First-principles data

MgMnIr$_2$ in R-3m by HSE12s → computed bandgap 0.0 eV
TlGeBiI$_6$ in P312, at the lattice parameters of CsGeBiI$_6$ by HSE06 → electron band mass 0.38 m0
Mn$_3$Fe$_9$Co$_2$Ni in Cm by MACE-MPA-0 (machine-learned potential) → atomic volume 11 A^3/atom
PbGeSi$_4$N$_8$ in I-4, [100]–[001] shear strain: +4.5% by r2SCAN → energy relative to the unstrained structure 10.56 meV atom⁻¹, stress in shear 6.906 GPa
BeZnTe$_2$ in P-4m2, +1.5% (001) biaxial strain by PBEsol → cell length a 4.181 Å, lattice parameter c 5.792 Å, ρ$_{calc}$ 5.406 g/cc, mean NN distance 2.510 Å, minimum first-shell distance around Be 2.475 Å, largest Be–ligand distance in the first coordination shell 2.475 Å
antiperovskite Ba$_3$SnO, biaxially strained by +3.6% in the (110) plane, cell otherwise fixed by rSCAN → energy relative to the unstrained structure 22.55 meV atom⁻¹, average in-plane normal stress (+ tensile, − compressive) 2.973 GPa
Ni$_2$AgCu$_3$Al$_2$ in R3m by r2SCAN → average DOS within approximately ±0.2 eV of the Fermi level 0.379 states/eV per atom
MgCdHg$_4$Zn$_2$Te$_8$ in Cm by r2SCAN → formation enthalpy -0.4 eV/atom
CoAg$_7$ in I4/mmm by MACE-MPA-0 (machine-learned potential) → G$_{VRH}$ 30.43 GPa, aggregate Young's modulus Y (VRH) 82.03 GPa, ν$_H$ 0.348, polycrystalline longitudinal sound velocity 3.654 km s⁻¹, polycrystalline shear wave velocity 1.766 km s⁻¹, Debye temperature (elastic) 228.4 K
Ge$_2$STe in R3m, biaxially strained by +1.5% in the (0001) plane, cell otherwise fixed by MACE-MPA-0 (machine-learned potential) (remark: without LO-TO splitting) → highest optical phonon frequency at Γ 203 1/cm
ScTiNi in Pnma by r2SCAN+rVV10 → average DOS within approximately ±0.4 eV of the Fermi level 0.722 states/eV per atom
In$_2$Al$_2$NAs$_3$ in Amm2, [100]–[001] shear strain: +4.5% by r2SCAN → mean NN distance 2.254 Å, minimum first-shell distance around As 2.435 Å, largest As–ligand distance in the first coordination shell 2.668 Å
FeCo$_6$Ga$_3$ in P2$_1$/m, +3% [100] uniaxial strain, lateral dimensions fixed by PBEsol → average DOS within approximately ±0.4 eV of the Fermi level 0.860 states/eV per atom, spin polarization near E$_F$ -42.34 %, maximum site-projected spin moment 2.788 μ_B, energy relative to the unstrained structure 9.759 meV atom⁻¹, uniaxial stress (tension positive) 8.937 GPa
SOI$_2$ in P2$_1$/c, P = 1 GPa by HSE06+D3(BJ) → computed E$_g$^dir 1.921 eV
Cs$_2$Rb$_2$Mg$_4$Sb$_3$As in I4mm, at the lattice parameters of Cs$_2$K$_2$Mg$_4$Sb$_3$As by HISS → B$_0$ 23 GPa
La$_4$Cu$_4$O$_4$SSe$_3$ in P4mm, +1.6% [110] uniaxial strain by evGW0@PBEsol → computed E$_g$^dir 2.680 eV
rutile SnO2 in P42/mnm by HSE12s → computed bandgap 3.3 eV [lab value: band gap 3.8 eV (rutile, powder, UV-vis-NIR diffuse reflectance)]
C4Br4S3 in P-1 by LDA (remark: doubtful) → electron band mass 1.70 m0
MnPt2Co3 in C2/m by HSE06 (remark: doubtful: it includes the strain energy of another functional's geometry) → formation enthalpy -0.3 eV/atom
Lu$_6$P$_3$As$_2$Bi in C2/m by r2SCAN → formation enthalpy -1.6 eV/atom
Ba$_2$Cu$_2$STeF$_2$ in P4mm by MN15 → computed bandgap 4.0 eV
Zr$_2$IrRu$_3$ in R-3m by PET-OMat-S (machine-learned potential) → formation enthalpy -0.4 eV/atom
WIr2Co in Amm2 by LDA → average DOS within approximately ±0.2 eV of the Fermi level 0.778 states/eV per atom, spin polarization near E$_F$ 2.26 %, maximum site-projected spin moment 0.308 μ_B
Rb$_2$GeBr$_2$I$_2$ in I4/mmm by LDA → electron band mass 0.14 m0
BaTiS$_4$ in C2/c, +2% (100) biaxial strain by HSE06 → computed E$_g$^dir 2.402 eV
Sn$_2$GeCdSe$_4$ in Pm by rVV10 → formation enthalpy -0.4 eV/atom
NbWPd$_8$ in P4/m by PBEsol → 589 nm reflectivity 63.55 %, optical constant k at λ = 589 nm 4.362, n at 193 nm 0.889, optical constant k at λ = 193 nm 2.052
Cs$_2$KHSe$_2$O$_8$ in C2/m by r2SCAN (remark: doubtful) → hole conductivity effective mass (directional harmonic mean) 5.525 m0
InTeCl (indium telluride chloride) in C2/m by GW (G0W0 from HSE06) (remark: doubtful: the cells may differ in a second way, such as a distortion that only some of them made, so their differences needn't come from the stated change) → computed E$_g$^dir 2.821 eV
As2O3 in R3m by HSE06+D3 → computed E$_g$^dir 4.537 eV [lab value: As2O3 (monoclinic, P21/c): band gap 4.0 eV]
EuAgTeF in P4/nmm, +3% [110] uniaxial strain by r2SCANh → computed bandgap 1.4 eV
Ca$_3$Cr$_2$O$_7$ in I4/mmm by r2SCAN (remark: not the ground state) → atomic volume 11 A^3/atom